Calculated properties

compound & space group & case & method & remark & result & experiment \\
\hline
CdS$_4$SeZn$_4$ & R3m & - & PET-OMAD-S (machine-learned potential) & - & C$_{44}$ 24.45 GPa & - \\
Ga$_2$NP & P3m1 & - & PET-MAD-S 1.6 (machine-learned potential) & - & V/N 15.6 Å³/atom & - \\
CdCl2 & R-3m & sheet, 2 layers & r²SCAN+D3(BJ) & - & mean nearest-neighbor separation 2.643 Å; out-of-plane distance between the outermost atoms 8.782 Å; average interlayer spacing 5.884 Å & - \\
S$_2$SeSnTeW & P3m1 & neutral point defect Te$_\text{Se}$, 24 atoms/cell & r2SCAN & - & average DOS within approximately ±0.4 eV of the Fermi level 0.264 states/eV per atom & - \\
AlN$_2$Sc & R$\bar{3}$m & - & HSEsol & - & computed largest E$_g$ near the Fermi energy 1.868 eV; computed occupied-unoccupied gap 1.868 eV & - \\
Ir$_2$La & Fd$\bar{3}$m & point defect Cu$_\text{Ir}$, dopant: Cu, 6.25% & PBE & doubtful: the average over energy may be far from the value at the Fermi level itself, and can even change the other way & average DOS within approximately ±0.4 eV of the Fermi level 0.689 states/eV per atom & - \\
CHf$_2$N$_2$Zr & P3m1 & point defect Mo$_\text{Hf}$ (next to 3 C and 3 N), substitution level 1/8 & r2SCAN & - & ΔE$_{sub}$ 2.66 eV & - \\
BiSbSe$_3$ & - & neutral point defect V$_\text{Bi}$ in a sheet, vs. pure elements, 35 atoms/cell & PET-MAD-S 1.6 (machine-learned potential) & - & formation energy E$_f$ 2.25 eV & - \\
Mg$_2$O$_7$Zn$_5$ & R3m & point defect Al$_\text{Mg}$ (site 2 of 2), substitution level 1/6 & r2SCAN & - & lattice constant a 3.228 Å; lattice constant c 55.03 Å; average distance from the dopant site to its 4 nearest neighbors 1.804 Å; relative change in mean atomic volume 0.120 % & - \\
HfNTi & Cmmm & neutral point defect Ti$_\text{Hf}$, 24 atoms/cell & LDA & - & average DOS within approximately ±0.4 eV of the Fermi level 0.499 states/eV per atom & - \\
Sb4Te3Se3 & P1 & neutral Sb vacancy (site 3 of 4), 30-atom cell, from the pure elements & LDA & doubtful & formation energy E$_f$ 1.57 eV & - \\
MgZnSnSe4 & Aem2 & - & PBEsol & - & V/N 26.4 Å³/atom & - \\
Ni2Ge & P63/mmc & - & PBEsol & - & lattice constant a 3.974 Å; lattice constant c 5.013 Å; mass per unit volume 9.202 g/cc; mean nearest-neighbor separation 2.365 Å; shortest interatomic distance 2.295 Å & a = 3.934, c = 5.056 Å (B8_1) \\
zinc(II) oxide(110) slab & F$\bar{4}$3m & 4.9 Å thick film & PET-OMat-S+D3(BJ) (machine-learned potential) & - & surface energy 1.25 J/m^2 & - \\
Co$_2$GeLa(11$\bar{2}$0) slab & R$\bar{3}$m & 6.1 Å thick film & PBE & doubtful: it includes the strain energy of another functional's geometry & surface energy 1.27 J/m^2 & - \\
AuCuSn(001) slab & I4/mmm & 19.4 Å thick film & PBEsol & - & WF 4.54 eV & - \\
Cd2ZnS2Se & P3m1 & (11-20) surface, 4.1 Å film & MACE-MPA-0 (machine-learned potential) & - & surface energy 0.20 J/m^2 & - \\
Al$_6$Co(010) slab & Immm & 7.5 Å thick film & PBE & - & surface energy 1.13 J/m^2 & - \\
Ni$_2$PdSi$_4$Ti & Pm & point defect Al$_\text{Si}$ (site 3 of 4), dopant: Al, 12.5% & PBEsol & - & lattice constant a 5.738 Å; cell parameter along the b axis 2.915 Å; lattice constant c 6.444 Å; average distance from the dopant site to its 10 nearest neighbors 2.664 Å; relative change in mean atomic volume 0.748 % & - \\
Cd5HgS6 & Pm & neutral S vacancy (site 4 of 6), 24-atom cell, from the pure elements & PBEsol & - & formation energy E$_f$ 2.14 eV & - \\
thallium tetrafluoroaluminate & I4/mcm & neutral point defect V$_\text{Tl}$, vs. pure elements, 24 atoms/cell & LDA & doubtful: it includes the strain energy of another functional's geometry & formation energy E$_f$ 3.00 eV & - \\
MoSi$_2$Ti(010) slab & P$\bar{6}$m2 & 5.8 Å thick film & PBEsol & - & surface energy 2.24 J/m^2 & - \\
tungsten digermanide & I4/mmm & point defect Ta$_\text{W}$, dopant: Ta, 11.1% & PBE & - & lattice constant a 3.348 Å; lattice constant c 8.312 Å; average distance from the dopant site to its 10 nearest neighbors 2.754 Å; relative change in mean atomic volume 0.705 % & - \\
ZrNCl & R-3m & sheet, 2 layers & r²SCAN+D3(BJ) & - & ionization energy 6.85 eV & - \\
CdCrSTe(11$\bar{2}$0) slab & P3m1 & 7.6 Å thick film & MACE-MPA-0 (machine-learned potential) & - & surface energy 0.22 J/m^2 & - \\
Ga2S3 & R-3c & (11-20) surface, 12.4 Å film & HSE06@PBE & - & ionization energy 7.16 eV & - \\
MnP-type palladium monogermanide & - & - & SevenNet-0 (machine-learned potential) & - & V/N 16.6 Å³/atom & volume 15.75 Å³/atom (diffraction) \\
CoNi(10$\bar{1}$0) slab & R$\bar{3}$m & 3.5 Å thick film & SevenNet-0 (machine-learned potential) & - & surface energy 2.19 J/m^2 & - \\
argutite (germanium oxide) & - & (110) slab, 9.4 Å thick film & PBEsol & - & ionization energy 7.67 eV & - \\
platinum digermanide(010) slab & Pnnm & 12.4 Å thick film & PBEsol & - & average DOS within approximately ±0.2 eV of the Fermi level 0.436 states/eV per atom & - \\
GeO$_8$SiSn$_2$(010) slab & Cmm2 & 9.6 Å thick film & PBE & - & ionization energy 7.11 eV & - \\
Al$_4$MoRu(100) slab & Cmmm & 9.1 Å thick film & vdW-DF-cx & - & average DOS within approximately ±0.2 eV of the Fermi level 0.861 states/eV per atom & - \\